Simulation summary

In the lab, unstrained KAsF6 (R-3) shows a volume of 14.17 Å³/atom (291 K, diffraction). We ran PBE+D3 on rhombohedral KAsF6 (space group R-3) (+3% uniaxial strain along [11-20]) and found that its cell volume per atom is 14 A^3/atom.